Q: What does r²SCAN+rVV10 give for barium silicide (Ba3Si) (space group Pnma)?
A: The plasma frequency is 0.79 eV, the r.m.s. Fermi speed is 1.56 ×10⁵ m/s, the electrical resistivity times electron MFP is 136 ×10⁻¹⁶ Ω m², the lowest plasma frequency ωp is 0.68 eV, the largest principal value of ωp is 0.85 eV and the product of bulk resistivity and mean free path (ρ0λ) along the optimal axis is 118 ×10⁻¹⁶ Ω m².

Q: What does HSE06 give for calcium lead tin selenide (CaPb2SnSe4) (space group P2/m)?
A: The calculated smallest valence-to-conduction band separation at the same k-point is 0.47 eV and the calculated band gap in the presence of spin-orbit coupling is 0.00 eV.

Q: What does GW (G0W0@r²SCAN) give for MgCd3S4 (space group P-43m)?
A: The calculated smallest valence-to-conduction band separation at the same k-point is 3.11 eV, the Z_VBM is 0.77, the Z(CBM) is 0.81, the calculated band gap in the presence of spin-orbit coupling is 3.10 eV and the calculated spin-orbit-corrected direct band-gap energy is 3.10 eV.

Task: estimate the r²SCAN result for intermetallic TaNiRhIr (space group Pmmm).
Answer: avg. Bader vol. (Ta) 11.8 Å3, avg. Bader vol. (Ni) 11.0 Å3, avg. Bader vol. (Rh) 15.1 Å3 and avg. Bader vol. (Ir) 17.5 Å3

Q: What does r²SCAN give for intermetallic CaPdZn3 (space group Cmcm)?
A: The interband ε2 at 3 eV is 5.2 and the interband ε2 at 5 eV is 4.5.

Q: What does r²SCAN give for intermetallic Ca4IrBi (space group C2/c)?
A: The μ0M is 0.013 T.

Task: estimate the r²SCAN result for palladium gallium silicide (Pd5GaSi) (space group P4/mmm).
Answer: number of electrons in occupied 3p states per Si atom 2.7 and DOS-weighted average of E − EF over occupied Si 3p states -4.06 eV

Task: estimate the r²SCAN+rVV10 result for C21H13N3O2 (space group P-1).
Answer: hole effective mass along a direction 9° from [1−11] 5.7 mₑ, effective hole mass along a direction tilted 26° from the normal to the b–c plane 9.3 mₑ and hole effective mass mh* at 15° from [010] 18 mₑ

Q: What does r²SCAN give for intermetallic Sc4ZrNi2Bi (space group I4/mcm)?
A: The total magnetic moment per atom is 0.04 μ_B/atom.

Q: What does r²SCAN+rVV10 give for Y4GeSb2Te (space group P2/m)?
A: The wavelength of the dip in reflectivity is 430 nm and the dip reflectance is 34 %.

Task: estimate the r²SCAN result for intermetallic Mg2PtGa (space group P6_3/mmc).
Answer: lightness in the CIE L*a*b* color space 78, a* value -3, CIELAB b* 2 and CIELAB chroma C* 4

Q: What does r²SCAN give for intermetallic Fe2RhPd (space group P4/mmm)?
A: The elastic constant C11 is 256 GPa, the elastic constant C12 is 138 GPa, the elastic constant C13 is 174 GPa, the elastic constant C33 is 243 GPa, the elastic constant C44 is 89.2 GPa and the elastic constant C66 is 78.2 GPa.

As measured, Ni2HfAl (Fm-3m) has a formation enthalpy of -232.8 kJ/mol (high-temperature direct synthesis calorimetry).
Task: estimate the r²SCAN result for Heusler Ni2HfAl (space group Fm-3m).
Answer: enthalpy of formation -0.64 eV per atom

Task: estimate the r²SCAN result for gadolinium molybdenum carbide (Gd2Mo2C3) (space group C2/m).
Answer: interband ε2 at 0.5 eV 54, interband ε2 at 0.75 eV 39, interband ε2 at 1 eV 33, interband ε2 at 1.25 eV 29, interband ε2 at 1.5 eV 20 and interband ε2 at 2 eV 14

Task: estimate the r²SCAN result for intermetallic Sc3IrCu2 (space group P-3m1).
Answer: Re εr at 633 nm wavelength -0.45 and imaginary part of the dielectric function at 633 nm 10

Task: estimate the r²SCAN+rVV10 result for francium lithium zinc telluride (FrLiZnTe2) (space group I-4m2).
Answer: distance to the convex hull 0.0 meV per atom, mass per unit volume 5.80 g cm⁻³ and energy of formation including the spin-orbit interaction -1.019 eV per atom

Q: What does r²SCAN give for intermetallic NbNi5Ga4 (space group P4/mmm)?
A: The partial DOS of Nb 4d states at EF per eV and Nb atom is 1.07, the partial DOS of Ni 3d states at EF per eV and Ni atom is 0.57, the partial DOS of Ga 4s states at EF per eV and Ga atom is 0.046 and the partial DOS of Ga 4p states at EF per eV and Ga atom is 0.23.

Task: estimate the r²SCAN result for strontium gold gallium germanide (SrAuGa2Ge) (space group Imm2).
Answer: plasma frequency 4.89 eV, r.m.s. Fermi speed 7.89 ×10⁵ m/s, electrical resistivity times electron MFP 17.0 ×10⁻¹⁶ Ω m², lowest plasma frequency ωp 4.18 eV, largest principal value of ωp 5.92 eV and product of bulk resistivity and mean free path (ρ0λ) along the optimal axis 11.6 ×10⁻¹⁶ Ω m²

Q: What does r²SCAN give for intermetallic Ta4Nb5Pd (space group P4/mmm)?
A: The interband ε2 at 0.5 eV is 120, the interband ε2 at 0.75 eV is 64, the interband ε2 at 1 eV is 41, the interband ε2 at 1.25 eV is 33, the interband ε2 at 1.5 eV is 24 and the interband ε2 at 2 eV is 21.

Task: estimate the r²SCAN+rVV10 result for GdTeAt (space group Pmmn).
Answer: distance to the convex hull 4 meV per atom, mass per unit volume 6.82 g cm⁻³ and energy of formation including the spin-orbit interaction -1.428 eV per atom

Q: What does r²SCAN+rVV10 give for barium silver bismuth antimonide (BaAg2BiSb) (space group P4/nmm)?
A: The EFG Vzz (Ba) is 3.35 ×10²¹ V/m², the electric field gradient asymmetry η at the barium nucleus is 0.00, the magnitude of CQ(Ba) is 19.1 MHz, the maximum barium nuclear quadrupole resonance (NQR) frequency is 9.56 MHz, the EFG Vzz (Bi) is -61.1 ×10²¹ V/m² and the electric field gradient asymmetry η at the bismuth nucleus is 0.00.

Task: estimate the r²SCAN result for sodium iridium fluoride (Na2IrF6) (space group P4_2/mnm).
Answer: closest Ir–F contact distance 1.93 Å and closest Na–F contact distance 2.23 Å

Task: estimate the r²SCAN result for Ac(SeO3)Cl (space group Pnma).
Answer: volume per atom 22.7 Å³ per atom

Q: What does r²SCAN give for intermetallic Cu7Ag (space group I4/mmm)?
A: The elastic constant C11 is 187 GPa, the elastic constant C12 is 136 GPa, the elastic constant C13 is 135 GPa, the elastic constant C33 is 183 GPa, the elastic constant C44 is 77.4 GPa and the elastic constant C66 is 80.6 GPa.